Simulation summary

| compound | symmetry | case | theory | remark | result | expt. |
|---|---|---|---|---|---|---|
| Mg4SeTe3 | P3m1, No. 156 | - | PBE | - | low-frequency dielectric constant 8 | - |
| intermetallic LiCaCuAl | F-43m, No. 216 | - | PBEsol | - | theoretical density 3.212 g/cm³; average nearest-neighbor distance ⟨d_NN⟩ 2.848 angstrom; length of lattice vector a 6.577 angstrom; average of the 8 shortest interatomic distances from the Cu site 2.848 angstrom | - |
| TaTiSiGe | Pmm2, No. 25 | - | r2SCAN+rVV10 | doubtful: it includes the strain energy of another functional's geometry | formation energy per atom -0.3 eV/atom | - |
| indium aluminum arsenide In3AlAs4 | Amm2, No. 38 | - | PET-OMAD-S (machine-learned potential) | - | energy measured from that of the Cm ordering with an unlike-pair fraction of 42% 4.451 meV atom⁻¹ | - |
| intermetallic Fe3PtNi3 | R3m, No. 160 | (0001) biaxial strain, ε = -2.4% | EAM (force field) | - | volume 11 A^3/atom | - |
| gallium aluminum antimonide GaAlSb2 | P3m1, No. 156 | biaxially strained by -1.5% in the (10-10) plane, cell otherwise fixed | PBEsol | - | elastic strain energy 5.411 meV atom⁻¹; average in-plane stress (tensile positive) -2.069 GPa | - |
| Ga2SeS | - | two-dimensional (2D) nanosheet, +1% in-plane biaxial strain | HSE06@PBE | - | computed band-gap energy 2.6 eV | - |
| CdI2-type PtSe2 | - | - | LDA (VWN) | - | density of states N(E) averaged over approximately E_F ± 0.2 eV 0.249 states/eV per atom; avg. Fermi velocity v_F 4.647 10⁵ m/s | - |
| Ga2PSb | P-4m2 | +1% biaxial strain in the (001) plane | HSEsol | - | computed minimum direct band gap 0.816 eV | - |
| MgZnO2 | P3m1 | - | WC | doubtful: it includes the strain energy of another functional's geometry | structural energy difference relative to the R3m form -15.68 meV atom⁻¹ | - |
| Sn2Cd2S3Se | Cm, No. 8 | - | GLLB-SC | - | hole effective mass (harmonic mean over directions) 0.444 m0 | - |
| Cd5S4Te | R-3m, No. 166 | - | PET-MAD-S 1.6 (machine-learned potential) | without LO-TO splitting | highest optical phonon frequency at Γ 277 cm^-1 | - |
| yttrium aluminum oxide YAlO3 | I4/mcm, No. 140 | 16 GPa | MACE-MPA-0+D3(BJ) (machine-learned potential) | - | volume 9 A^3/atom | YAlO3 (P63/mmc) at ambient pressure: volume = 12.34 Å³/atom (diffraction) |
| lanthanum yttrium aluminum oxide LaYAl2O6 | I-42m, No. 121 | - | PBE | - | volume 11 A^3/atom | - |
| vanadium sulfide V2S5 | I4/mmm, No. 139 | 1.5 GPa | LDA | - | computed band-gap energy 0.0 eV | - |
| SnCdO2 | I4mm | - | PBE | - | energy measured from that of the Cm ordering with an unlike-pair fraction of 100% 17.20 meV atom⁻¹ | - |
| rock-salt HfN | Fm-3m | - | LDA | - | density of states N(E) averaged over approximately E_F ± 0.2 eV 0.303 states/eV per atom; avg. Fermi velocity v_F 10.98 10⁵ m/s | - |
| P | Cmce, No. 64 | (010) biaxial strain, ε = +1.6% | PBE+D4 | without LO-TO splitting | highest optical phonon frequency at Γ 450 cm^-1 | unstrained P (orthorhombic A17 black phosphorus, Cmce): highest zone-centre phonon = 467 cm⁻¹ (Raman) |
| hafnium niobium molybdenum carbide Hf2Nb2Mo2C5 | Cm, No. 8 | (001) biaxial strain, ε = -0.8% | r²SCAN | - | volume 12 A^3/atom | - |
| yttrium tantalum oxide YTaO4 | P-4m2, No. 115 | - | LDA | - | computed band-gap energy 2.3 eV | YTaO4 (P2/c): optical gap = 5.1 eV (at an unstated temperature, from absorption and luminescence, on a powder) |
| tetragonal PbTiO3 | P4mm | +2% biaxial strain in the (001) plane | PBEsol | - | volume 13 A^3/atom | unstrained PbTiO3 (P4mm): volume = 12.67 Å³/atom (158 K, diffraction) |
| sodium lithium bromide Na4LiBr5 | I4/mmm, No. 139 | -1% [001] uniaxial strain | r²SCAN | - | elastic strain energy 0.365 meV atom⁻¹; tension-positive uniaxial stress -0.468 GPa | - |
| rubidium phosphide Rb2P3 | Fmmm, No. 69 | - | PBE | - | volume 33 A^3/atom | volume = 31.77 Å³/atom (diffraction) |
| Sn2Hg4S5Te | P3m1, No. 156 | - | PBE | - | density of states N(E) averaged over approximately E_F ± 0.4 eV 0.264 states/eV per atom | - |